Computed values

crystal & symmetry & case & method & remark & result & measured \\
\hline
RhC6N6H3 & P-31m & - & PBEsol & - & elastic Debye temperature θD 480.9 K & - \\
K2TaAlO6 & Fm-3m & -4.5% uniaxial strain along [001] & r2SCAN & - & average DOS within approximately ±0.2 eV of the Fermi level 0.593 states/eV per atom; energy difference ΔE with respect to the unstrained lattice 23.50 meV per atom; axial stress under uniaxial loading (tensile positive) -15.16 GPa & - \\
Sr3Ga3Ge2TaO14 & P321 & - & PBEsol & doubtful & mh* (harmonic average over directions) 3.160 m0 & - \\
K2Na3Br5 & C2/m & - & PBEsol & - & calculated bandgap 3.90 eV & - \\
CoPtIr2Ge2Si6 & Pm & -3% biaxial strain in the (001) plane & HSE06 & - & average DOS within approximately ±0.4 eV of the Fermi level 0.225 states/eV per atom; energy difference ΔE with respect to the unstrained lattice 9.909 meV per atom; average in-plane stress (σxx + σyy)/2 (tensile > 0) -2.892 GPa & - \\
PbHgSeTe & P2/m & - & SOGGA & - & average DOS within approximately ±0.2 eV of the Fermi level 0.273 states/eV per atom & - \\
Sr2HfNiO6 & P4/mmm & - & PBEsol+DMFT & - & max. long-lived d moment (PM state) 0.190 μB; largest instantaneous d-electron local moment 1.231 μB; quasiparticle mass enhancement 1.170 & - \\
Al2Ga2N3As & P3m1 & -2.4% uniaxial strain along [0001] & LDA & - & calculated bandgap 0.00 eV & - \\
C8H2Cl4O4 & C2/m & at 4.5 GPa & r2SCAN+D3(BJ) & - & V/N 11.8 A^3/atom & - \\
SrAu2GaAl & I-4m2 & on the lattice of SrPt2GaAl & r2SCAN & - & average DOS within approximately ±0.2 eV of the Fermi level 0.452 states/eV per atom & - \\
Ti6NbAl5 & Cmmm & +2.4% biaxial strain in the (010) plane, other dimensions held & HSE06 & - & average DOS within approximately ±0.4 eV of the Fermi level 0.562 states/eV per atom; energy difference ΔE with respect to the unstrained lattice 17.06 meV per atom; average in-plane stress (σxx + σyy)/2 (tensile > 0) 6.598 GPa & - \\
C6H15N3O7 & P2_1 & at 3 GPa & HSE06+D3(BJ) & - & calculated bandgap 5.77 eV & - \\
Co2Pt2Ni3 & C2/m & +2.4% uniaxial strain along [010] & r2SCAN & - & average DOS within approximately ±0.2 eV of the Fermi level 0.806 states/eV per atom; spin polarisation near the Fermi level -64.88 %; largest on-site spin moment 2.097 μB; energy difference ΔE with respect to the unstrained lattice 3.064 meV per atom; axial stress under uniaxial loading (tensile positive) 3.516 GPa & - \\
CuNb & Pm-3m & - & LDA & without LO-TO splitting & highest Γ-point phonon frequency 165 cm-1 & - \\
Pt3CuAl4 & Pmmm & - & HSE06 & doubtful: it includes the strain energy of another functional's geometry & formation energy -0.92 eV per atom & - \\
CO2 & Pbcn & at 8 GPa & HSE06+D3 & without LO-TO splitting & highest Γ-point phonon frequency 2500 cm-1 & CO2 (alpha-CO2 (cubic), Pa-3): highest zone-centre phonon = 2344 cm⁻¹ (film, 65 K, infrared transmission spectroscopy) \\
ScSiO & R-3m & on the lattice of YSiO & PBE0-1/3 & - & calculated smallest direct gap 2.267 eV; median ħω of optical transitions 4.842 eV & - \\
LiZrPdIn & P-43m & - & r2SCAN & - & formation energy -0.54 eV per atom & - \\
ordered Y3Ag2Al0.5Ga0.5 & C2/m & +2.4% biaxial strain in the (010) plane & r2SCAN & - & longest Y–X distance (X = first-shell neighbor) 3.809 Å; out-of-plane strain ε⊥ for the (010) orientation -2.163 % & - \\
CrCu3 & I4/mmm & - & PET-OMat-S (machine-learned potential) & - & B0 117 GPa & - \\
PtNi2CuTi4 & P4mm & - & vdW-DF-cx & - & average DOS within approximately ±0.2 eV of the Fermi level 1.312 states/eV per atom & - \\
ordered Hf1.5Zr3Ti1.5FeSe2 & P31m & - & HSE12+SOC & - & calculated bandgap 0.00 eV & - \\
Ti2TaMo5 & P4/mmm & - & MACE-MPA-0 (machine-learned potential) & - & B0 211 GPa & - \\
SrLu2HfO6 & R-3 & +2% biaxial strain in the (0001) plane, other dimensions held & PET-OMat-S (machine-learned potential) & - & energy difference ΔE with respect to the unstrained lattice 11.89 meV per atom; average in-plane stress (σxx + σyy)/2 (tensile > 0) 6.043 GPa & - \\
LuSc5Se4S4 & P-1 & - & PBEsol & - & average DOS within approximately ±0.4 eV of the Fermi level 0.290 states/eV per atom & - \\
Hf3MoC3N & Amm2 & - & PET-MAD-S 1.6 (machine-learned potential) & without LO-TO splitting & highest Γ-point phonon frequency 670 cm-1 & - \\
CsRbIrCl4Br2 & I-4m2 & - & HSEsol & doubtful: the run may have ended in a false, metastable or unconverged electronic or spin state & calculated bandgap 0.00 eV & - \\
BeAg2SnS4 & I-42m & - & r2SCAN0 & - & V/N 21.0 A^3/atom & - \\
Sr3Bi2 & R-3 & - & LAK & doubtful: it includes the strain energy of another functional's geometry & formation energy -0.92 eV per atom & - \\
ZnGa2GeO6 & P-3m1 & - & SevenNet-l3i5+D3(BJ) (machine-learned potential) & - & arithmetic mean of the Voigt and Reuss shear moduli 41.65 GPa; E_Hill 108.1 GPa; C11 243.4 GPa; C12 119.7 GPa; C13 37.45 GPa; C33 83.18 GPa & - \\
NbO3 & P2_1/m & - & rev-vdW-DF2 & - & average DOS within approximately ±0.4 eV of the Fermi level 0.116 states/eV per atom & - \\
Pb2GeO4 & Pmc2_1 & - & r2SCAN & - & V/N 17.2 A^3/atom & - \\